Simulation summary

When In2GaAl3N6 (space group Cm, #8) is calculated with HSE06@PBE, the calculated band gap is 2.85 eV.
We ran HSE06@PBE on a nanosheet of ordered PtSe0.25S1.75 (under an in-plane biaxial strain of +1%) and found that its calculated band gap is 2.40 eV.
When CrN (chromium nitride) (space group I4/mmm, #139) (+0.75% shear deformation between [110] and [001]) is calculated with GGA-PBE, the calculated band gap is 0.00 eV.
When zinc-blende InP (space group F-43m) is calculated with PBEsol+D3, the calculated band gap is 0.69 eV. Measurements on it find a band gap of 1.35 eV (sphalerite, at Γ).
When Li2Be2GeS (space group P4mm, #99) is calculated with HSE06@PBE, the calculated band gap is 1.01 eV.
We ran PBE+D3(BJ) on ZrS3 (zirconium trisulfide) (space group P2_1/m, #11) and found that its calculated band gap is 1.03 eV. Experimentally, ZrS3 (P21/m) has an optical gap of 2.17 eV (monoclinic, single crystal, optical transmission).
When δ-gallium selenide is calculated with LDA, the calculated band gap is 0.61 eV. In the lab, GaSe (P63mc) shows a band gap of 3.5 eV (film, 1 layer, 77 K, scanning tunnelling spectroscopy).
When La2YAlO6 (space group C2/m, #12) (using the La2ScAlO6 cell parameters) is calculated with GGA-PBEsol, the calculated band gap is 3.90 eV.
We ran GGA-PBE on Pd3PtAl3Ge (space group R3, #146) and found that its calculated band gap is 0.00 eV.
We ran WC on LiPtInGa (space group F-43m) and found that its calculated band gap is 0.00 eV.
When Hf5NbN6 (space group C2/m, #12) is calculated with LDA, the calculated band gap is 0.00 eV.
We ran WC on zinc-blende SiGe (space group F-43m) and found that its calculated band gap is 0.47 eV. Experiment gives Si0.5Ge0.5 (alloy, amorphous) an optical gap of 1.45 eV (film, hydrogenated a-Si,Ge:H, about 50 at.% Ge, glow discharge, Tauc plot).